Task: estimate the r2SCAN meta-GGA result for the ordered Hg$_{0.5}$Zn$_{0.5}$Se (110) surface (No. 122) (d$_{slab}$ = 6.3 Å).
Answer: theoretical smallest direct gap 1.569 eV

Q: What does r2SCAN meta-GGA give for a neutral S-site vacancy (site 3 of 4) in a sheet of ZrHf$_2$S$_4$Se$_2$ (supercell of 27 atoms)?
A: The work function Φ is 4.88 eV.

Q: What does r2SCAN meta-GGA give for neutral antisite In on the Ba sublattice (18-fold site) in In$_5$Ba$_3$ (No. 194) (supercell of 32 atoms)?
A: The mean density of states in a window of roughly ±0.4 eV centred on E$_F$ is 0.517 states/eV per atom.

Task: estimate the HSE06 hybrid DFT result for In substituting for Al in LaAlO3 (Imma) (1 in 12).
Answer: cell length a 5.387 Å, b-axis lattice constant 7.614 Å, unit-cell parameter c 5.418 Å, avg. dopant–NN distance (6 neighbors) 2.073 Å and change in average atomic volume 2.621 %

Task: estimate the DFT-LDA result for HfCo5 (F-43m).
Answer: mean density of states in a window of roughly ±0.4 eV centred on E$_F$ 1.381 states/eV per atom, spin polarization ratio near the Fermi energy -66.85 % and max. atomic spin moment m$_s$ 1.641 Bohr magnetons

Q: What does DFT (PBEsol) give for Cd at the Mg position in Pt$_2$TiMgSr (No. 119) (1/5 substitution)?
A: The ΔE$_{sub}$ is 0.61 eV.

Q: What does HSE06 hybrid DFT give for a neutral O-site vacancy (3-fold site) in InAsO$_4$ (No. 63) (supercell of 36 atoms)?
A: The theoretical maximum bandgap in the neighbourhood of the Fermi energy is 2.941 eV and the theoretical energy gap between occupied and unoccupied states is 2.941 eV.

In experiments on PtV3 (Pm-3n), the band gap is 0 eV (A15, a metal, no gap).
Q: What does rev-vdW-DF2 give for A15 PtV$_3$ (No. 223)?
A: The theoretical VBM–CBM gap is 0.00 eV.

Task: estimate the r2SCAN meta-GGA result for Pt$_2$La$_8$Se$_2$Te$_3$S (No. 12).
Answer: ΔE$_f$ -1.81 eV/atom

In the lab, undoped TlBr (Pm-3m) shows a band gap of 2.68 eV.
Q: What does rev-vdW-DF2 give for a neutral Br-site vacancy in TlBr (No. 63) (supercell of 24 atoms) (remark: doubtful: the moment doesn't fit the electron count, so bands are partly filled on this k-mesh)?
A: The theoretical maximum bandgap in the neighbourhood of the Fermi energy is 1.531 eV and the theoretical energy gap between occupied and unoccupied states is 0.000 eV.

Task: estimate the PET-MAD-S 1.6 (machine-learned potential) result for ZnBaSe$_2$ (No. 62) (remark: without LO-TO splitting).
Answer: highest phonon wavenumber at q = 0 (without LO–TO splitting) 265 cm-1

Task: estimate the HSE06 hybrid DFT result for a neutral N-on-C antisite (site 2 of 3) in Hf8C4N3 (C2/m) (30-atom cell, from the pure elements) (remark: doubtful: it includes the strain energy of another functional's geometry).
Answer: formation energy E$_f$ -1.51 eV

Q: What does r2SCAN meta-GGA give for B at the Si position (site 2 of 11) in ordered Sn$_{0.0625}$Si$_{0.9375}$ (No. 25) (1/30 substitution)?
A: The theoretical maximum bandgap in the neighbourhood of the Fermi energy is 0.341 eV and the theoretical energy gap between occupied and unoccupied states is 0.000 eV.

Task: estimate the MS0 result for Bi substituting for Hg in zinc-blende HgSe (F-43m) (1 in 16) (remark: doubtful: it includes the strain energy of another functional's geometry).
Answer: ΔE$_{sub}$ 0.85 eV

Q: What does HISS+SOC give for the ordered Ga$_{0.5}$Al$_{0.5}$P (11-20) surface (No. 166) (d$_{slab}$ = 7.7 Å)?
A: The IP is 5.83 eV.

Q: What does DFT (PBEsol) give for ZnPt$_2$ScLa (No. 119)?
A: The mean density of states in a window of roughly ±0.2 eV centred on E$_F$ is 0.700 states/eV per atom.

Task: estimate the HSE06 hybrid DFT result for C at the Co position (site 2 of 5) in Co$_9$Fe (No. 187) (11.1% C-doped) (remark: doubtful: the cell isn't fully relaxed).
Answer: mean density of states in a window of roughly ±0.4 eV centred on E$_F$ 0.303 states/eV per atom, spin polarization ratio near the Fermi energy -30.91 %, M$_{tot}$ per cell 17.29 Bohr magnetons and max. atomic spin moment m$_s$ 3.206 Bohr magnetons

Q: What does r2SCAN meta-GGA give for Pt$_3$Sr (No. 12)?
A: The cell length a is 9.499 Å, the b-axis lattice constant is 5.485 Å and the unit-cell parameter c is 9.425 Å.

Q: What does DFT (PBEsol) give for As at the P position (next to 2 Sc and 4 Zr) in ZrScP$_2$ (No. 123) (1/16 substitution)?
A: The mean density of states in a window of roughly ±0.4 eV centred on E$_F$ is 0.330 states/eV per atom.

Task: estimate the r2SCAN meta-GGA result for K2Li2HfSe4 (C2/m).
Answer: cell length a 14.97 Å, b-axis lattice constant 4.031 Å and unit-cell parameter c 7.704 Å

Q: What does r2SCAN meta-GGA give for a neutral Te interstitial in Ba2ZrS2Te2 (I4/mmm) (35-atom cell)?
A: The theoretical maximum bandgap in the neighbourhood of the Fermi energy is 0.439 eV and the theoretical energy gap between occupied and unoccupied states is 0.439 eV.

Q: What does HSE06 hybrid DFT give for P at the Ga position in chalcopyrite GaCuS$_2$ (No. 122) (1/8 substitution) (remark: doubtful: it includes the strain energy of another functional's geometry)?
A: The ΔE$_{sub}$ is 3.59 eV.

Task: estimate the DFT (PBEsol) result for Pd substituting for Ir in MgMoIr2 (P4/mmm) (1 in 16).
Answer: mean density of states in a window of roughly ±0.4 eV centred on E$_F$ 0.565 states/eV per atom

Task: estimate the r2SCAN+D3(BJ)+SOC result for Se at the Nb position in 2H-NbS$_2$ (1/8 substitution) (remark: doubtful: it includes the strain energy of another functional's geometry).
Answer: ΔE$_{sub}$ 5.01 eV